With PET-OMat-S+D3(BJ) (machine-learned potential), we obtain for MoS2Te2W (P3m1, trigonal) (+1.5% (0001) biaxial strain) (remark: without LO-TO splitting) a highest zone-center phonon frequency of 419 cm⁻¹. With PBEsol, we obtain for HfZr3O8 (P-4m2) (+1.5% biaxial strain in the (001) plane) a strain normal to the (001) plane of -0.580 %. Calculations on In2SSe (R3m, rhombohedral) with PBE+D3(BJ) yield a shear modulus (Hill average) of 15.66 GPa, a Young's modulus (Hill average) of 39.64 GPa, an elastic constant C11 of 69.55 GPa, an elastic constant C12 of 22.42 GPa and an elastic constant C13 of 13.04 GPa. Calculations on a two-dimensional crystal of MoTe2 with CHGNet 0.3.0 (machine-learned potential) (remark: without LO-TO splitting) yield a highest zone-center phonon frequency of 257 cm⁻¹. With r2SCAN, we obtain for ScAu2 (I4/mmm) a density of states within about 0.2 eV of the Fermi level of 0.336 states/eV per atom and a mean Fermi velocity of 6.114 10⁵ m/s. With PET-OMAD-S (machine-learned potential), we obtain for NbP2Ta (P-6m2, hexagonal) a formation energy of -0.63 eV per atom. Experimentally, unstrained MgCr2O4 (I41/amd) has a volume of 10.31 Å³/atom (diffraction). With PET-OMat-S (machine-learned potential), we obtain for MgCr2O4 (I41/amd) (+2% biaxial strain in the (001) plane) a volume of 11.1 Å³ per atom. With SevenNet-l3i5 (machine-learned potential), we obtain for CdPbS2 (P3m1, trigonal) (at a pressure of 3 GPa) a volume of 28.8 Å³ per atom. Calculations on Br2KLi (P4/mmm, tetragonal) (keeping the LiTlBr2 lattice) with HSE06@PBE yield a theoretical smallest direct gap of 4.319 eV. With PBEsol, we obtain for Al4MgN6Sn (Cm, monoclinic) (remark: doubtful) a hole mass (harmonic mean over directions) of 2.056 m_e. Calculations on K2MoO6Ti (P4/mmm, tetragonal) with PET-OMat-S (machine-learned potential) yield a lowest optical phonon at the zone centre (negative if imaginary) of -321.2 cm⁻¹. With PBE, we obtain for a two-dimensional crystal of OSn (biaxially strained in plane by +1.5%) a theoretical smallest direct gap of 2.821 eV. Calculations on cubic HfO3Sn with MACE-MPA-0 (machine-learned potential) yield a longitudinal speed of sound in a polycrystal of 5.681 km/s, a transverse speed of sound in a polycrystal of 2.973 km/s and an elastic Debye temperature of 408.8 K. Calculations on GeRu2Si (P2_1, monoclinic) (+1.6% [010] uniaxial strain, lateral dimensions fixed) with PBE yield an energy relative to the unstrained cell of 2.413 meV/atom and a uniaxial stress, positive in tension of 3.924 GPa. With rev-vdW-DF2, we obtain for MoReTe4 (P-6m2, hexagonal) a lattice constant a of 3.587 Å, a lattice constant c of 13.72 Å, a density of 8.606 g/cm³, a mean distance to the nearest neighbour of 2.719 Å, a shortest distance from Te to its first shell of neighbours of 2.696 Å and a longest distance from Te to its first shell of neighbours of 2.742 Å. Measurements on Al2O5Si (P-1) find a volume of 9.19 Å³/atom (diffraction). With rigid-ion Morse (force field), we obtain for Al2O5Si (C2/c, monoclinic) a volume of 8.5 Å³ per atom. Calculations on BaO6SrZr2 (P4/mmm, tetragonal) (+1% (001) biaxial strain) with rigid-ion Morse (force field) yield an energy relative to the unstrained cell of 3.793 meV/atom and a mean in-plane stress, positive in tension of 4.056 GPa. Calculations on Hf2N5Nb2Zr (I4mm, tetragonal) with PBE yield a volume of 11.4 Å³ per atom. With PBE+D3(BJ), we obtain for BiLi6P (P-6m2, hexagonal) a volume of 16.6 Å³ per atom. With LDA, we obtain for As2K2Ni (Cmcm, orthorhombic) (-1.2% (100) biaxial strain) a theoretical band gap of 0.00 eV. With PBE+D3(BJ), we obtain for Mo3S8W (Pmm2, orthorhombic) (-2% (010) biaxial strain) a hole mass (harmonic mean over directions) of 0.807 m_e, an energy relative to the unstrained cell of 13.57 meV/atom and a mean in-plane stress, positive in tension of -6.240 GPa. Calculations on BaCoNiO5Sr (Pmmm, orthorhombic) (at a pressure of 8 GPa) with LDA yield a net magnetic moment of 0.38 μB per atom. In the lab, unstrained AlP (F-43m) shows a density of 2.42 g/cm³. With PBE, we obtain for zinc-blende AlP (+1.6% (110) biaxial strain) a density of 2.255 g/cm³, a mean distance to the nearest neighbour of 2.393 Å, a shortest distance from Al to its first shell of neighbours of 2.393 Å, a longest distance from Al to its first shell of neighbours of 2.412 Å and a strain normal to the (110) plane of -0.903 %. With PBE, we obtain for MnNi9Ga2 (P4/mmm) a volume of 11.3 Å³ per atom.